Calculations on silver iodide (AgI) (#216) with r2SCAN yield a cell volume per atom of 35.5 Å3/atom. In the lab, AgI (F-43m) shows a volume of 34.31 Å³/atom (diffraction).

Calculations on CuNbO3 (C2/m) (no spin) with r2SCAN yield a cell volume per atom of 14.4 Å3/atom. Measurements on CuNbO3 (C2/m) find a volume of 13.54 Å³/atom (diffraction).

Calculations on LiCoFeF6 (P312) with r²SCAN+U yield a cell volume per atom of 11.2 Å3/atom.

With r2SCAN, we obtain for YPt4Al4 (#129) a cell volume per atom of 16.6 Å3/atom.

Calculations on UNiAl (#189) with r2SCAN yield a cell volume per atom of 17.6 Å3/atom.

With r2SCAN, we obtain for Cs2HgO2 (#139) a cell volume per atom of 28.4 Å3/atom. In the lab, it shows a volume of 27.46 Å³/atom (diffraction).

Calculations on L21 Fe2VSi (treated as non-magnetic) with PBE yield a cell volume per atom of 11.1 Å3/atom. When Fe2VSi (Fm-3m) is measured, the volume is 11.15 Å³/atom (diffraction).

Calculations on Y7Rh3 (#186) with PBE yield a cell volume per atom of 26.1 Å3/atom.

Calculations on Nb6RhGa (Pm-3) with PBE yield a cell volume per atom of 17.3 Å3/atom.

With r2SCAN, we obtain for potassium gallium hydride (KGaH4) (#62) a cell volume per atom of 14.8 Å3/atom. In the lab, it shows a volume of 15.26 Å³/atom (diffraction).

With r²SCAN+U, we obtain for CsMoCl3 (#15) a cell volume per atom of 31.7 Å3/atom.

Calculations on Mn2RhPt2 (#107) with PBE yield a cell volume per atom of 14.3 Å3/atom.

With r2SCAN, we obtain for V5C3H2 (C2/m) a cell volume per atom of 8.6 Å3/atom.

Calculations on SrMnO2 (#186) with r²SCAN+U yield a cell volume per atom of 15.7 Å3/atom.

With r2SCAN, we obtain for WMnB2 (#119) a cell volume per atom of 9.4 Å3/atom.

Calculations on bismuth oxyselenide (Bi2O2Se) (#139) with r²SCAN+rVV10 yield a cell volume per atom of 18.4 Å3/atom. In the lab, it shows a volume of 18.49 Å³/atom (diffraction).